DFT results

* Ag$_{2}$Au (P-3m1, #164): PET-OMat-S (machine-learned potential) atomic volume 17.8 A^3/atom
* Sr$_{4}$Sb$_{4}$BiP$_{3}$ (I4mm, #107): r2SCAN meta-GGA atomic volume 31.1 A^3/atom
* MnK$_{6}$Cl$_{8}$ (Fm-3m, #225): r2SCAN meta-GGA atomic volume 31.8 A^3/atom
* W$_{2}$Ta (Fmmm, #69): DFT (PBE) atomic volume 16.8 A^3/atom
* NbTaHfC$_{3}$ (Imm2, #44): PET-OMat-S (machine-learned potential) atomic volume 11.7 A^3/atom
* In$_{3}$AsSb$_{2}$ (P-3m1, #164): DFT (PBEsol) atomic volume 25.8 A^3/atom
* AlInSc$_{3}$N$_{5}$ (Imm2, #44): r2SCAN meta-GGA atomic volume 11.1 A^3/atom
* CdZnTe2 (P3m1): PET-OMAD-S (machine-learned potential) atomic volume 31.1 A^3/atom
* γ-copper monobromide (F-43m, #216): PET-OMAD-S+D3(BJ) (machine-learned potential) atomic volume 21.0 A^3/atom [measured: volume = 23.09 Å³/atom (diffraction)]
* Au$_{3}$Co (Pm-3m, #221): DFT (PBEsol) (remark: not the ground state) atomic volume 15.6 A^3/atom
* ordered Mo$_{0.5}$W$_{0.5}$O$_{3}$ (Amm2, #38): r2SCAN meta-GGA atomic volume 14.1 A^3/atom
* InGa3Al4N8 (P1): DFT (PBE) atomic volume 11.7 A^3/atom
* Si3C2Ge (P21): r2SCAN meta-GGA atomic volume 13.3 A^3/atom
* RuTiSn$_{2}$Ba$_{4}$O$_{12}$ (I4/mmm, #139): MACE-MPA-0 (machine-learned potential) atomic volume 14.0 A^3/atom
* SiO2 (I-4): DFT (PBE) atomic volume 16.6 A^3/atom [measured: SiO2 (P3221): volume = 12.56 Å³/atom (diffraction)]
* ZrTe2 (P-3m1): DFT-LDA atomic volume 28.5 A^3/atom
* TiRuO4 (Cmmm): MACE-MPA-0 (machine-learned potential) atomic volume 10.9 A^3/atom
* ordered Hf$_{0.5}$Ti$_{0.5}$Si$_{2}$ (P2/c, #13): DFT (PBE) atomic volume 15.2 A^3/atom
* SnGeSTe (Cm, #8): r2SCAN meta-GGA atomic volume 27.1 A^3/atom
* B3 aluminum monophosphide: r2SCAN meta-GGA atomic volume 20.5 A^3/atom
* GaAl$_{4}$P$_{3}$As$_{2}$ (Cm, #8): GFN1-xTB (tight binding) atomic volume 21.7 A^3/atom
* Cd$_{2}$MgO$_{3}$ (P-3m1, #164): DFT (PBE) atomic volume 12.3 A^3/atom
* CdCaY$_{4}$Se$_{8}$ (F-43m, #216): DFT-LDA atomic volume 28.1 A^3/atom
* SnWS2Se2 (P3m1): rVV10 atomic volume 22.4 A^3/atom